Benchmark for TlBSe3 (Cc)

### Volume
| source | value | notes |
|---|---|---|
| measured | 24.00 Å³/atom | diffraction |
| PBE | 26.33 Å³/atom | calculated |
| HSEsol | 23.84 Å³/atom | calculated |
| r²SCAN+rVV10 | 24.03 Å³/atom | calculated |
| r2SCAN | 25.15 Å³/atom | calculated |